crystal & space group & system & experiment & theory & remark & volume per atom [Å^3/atom] \\
\hline
BaMn2As2 & I4/mmm & +0.5% biaxial strain in the (001) plane & - & DFT (PBEsol) & - & 21.0 \\
Sc2Al3BN6 & Cm, no. 8 & - & - & DFT (PBEsol) & - & 10.7 \\
Cs2SnI6 & Fm-3m, no. 225 & -1% strain applied along the [001] axis & unstrained Cs2SnI6 (Fm-3m): volume 43.67 Å³/atom (293 K, diffraction) & DFT (PBEsol) & - & 42.7 \\
TiSnS4 & I-4m2 & at 1.5 GPa & - & DFT (PBE) & - & 23.9 \\
YCu6Al6 & Immm & - & - & PET-OMAD-S (machine-learned potential) & - & 14.1 \\
Ir2PtNiSi4 & Pm, no. 6 & - & - & SevenNet-0 (machine-learned potential) & - & 14.3 \\
PtNi2 & Immm & - & - & DFT (PBEsol) & - & 12.1 \\
L10 NiFe & P4/mmm, no. 123 & -2% (001) biaxial strain & unstrained NiFe (P4/mmm): volume 11.49 Å³/atom (diffraction) & EAM (force field) & - & 10.2 \\
Na2CuBiF6 & P4/mmm, no. 123 & - & - & PET-MAD-S 1.6 (machine-learned potential) & - & 17.1 \\
Cu2Se & Pn-3m, no. 224 & - & Cu2Se (F-43m): volume 16.60 Å³/atom (diffraction) & PBE+U & - & 24.2 \\
L12 Ni3Fe & - & P = 7.5 GPa & Ni3Fe (Pm-3m) at ambient pressure: volume 11.14 Å³/atom (diffraction) & r2SCAN meta-GGA & - & 10.5 \\
Ga2S2Se & P-3m1, no. 164 & P = 1 GPa & - & rVV10 & - & 22.9 \\
Sn9Si7 & Cm, no. 8 & +3.6% (001) biaxial strain & - & DFT (PBEsol) & - & 28.8 \\
CdHg2Te3 & Imm2, no. 44 & -1% (010) biaxial strain & - & PET-OMat-S (machine-learned potential) & - & 36.4 \\
Ta3NbC4 & Pmmm & - & - & PET-MAD-S 1.6 (machine-learned potential) & - & 11.1 \\
Cd4CCl4 & I4/mmm, no. 139 & - & - & r2SCAN meta-GGA & - & 19.4 \\
VPF & Cmmm, no. 65 & - & - & DFT (PBEsol) & not the ground state & 14.1 \\
Ru3Ni & P-6m2 & +3% biaxial strain in the (0001) plane & - & DFT (PBE) & - & 13.8 \\
CdZnSSe & R3m, no. 160 & - & - & DFT (PBEsol) & - & 23.4 \\
InAlSe3 & R-3c, no. 167 & P = 4 GPa & - & DFT (PBE) & - & 22.1 \\
Pb3Ti2SiO9 & P4/mmm, no. 123 & P = 7.5 GPa & - & PET-OMat-S (machine-learned potential) & - & 11.4 \\
Heusler Ni2MnSn & - & - & volume 13.91 Å³/atom (diffraction) & DFT (PBE) & - & 13.9 \\
HfZrN2 & P-6m2, no. 187 & +3% (0001) biaxial strain & - & DFT (PBE) & - & 12.5 \\
Hf2S3Te & P3m1, no. 156 & - & - & PBE+D3(BJ) & - & 23.6 \\
Ca4In2Mn2O11 & P4/mmm, no. 123 & - & - & PET-OMat-S (machine-learned potential) & not the ground state & 12.9 \\
stishovite (SiO2) & P42/mnm & - & volume 7.77 Å³/atom (diffraction) & DFT (PBEsol) & - & 7.9 \\
Cd3MgCo2O6 & P31m & - & - & r2SCAN meta-GGA & not the ground state & 13.9 \\
L10 TiAl & - & -1.2% (100) biaxial strain & - & DFT (PBEsol) & - & 15.5 \\
Mg5STe4 & R3m & - & - & PET-MAD-S 1.6 (machine-learned potential) & - & 31.3 \\
CaYAl8 & Cmmm, no. 65 & +2.4% strain applied along the [010] axis & - & DFT-LDA & - & 19.7 \\
MgVPBr & P4/mmm, no. 123 & - & - & PET-OMat-S (machine-learned potential) & - & 19.2 \\
Cr3PO7 & R3m, no. 160 & - & - & PET-OMat-S (machine-learned potential) & - & 12.0 \\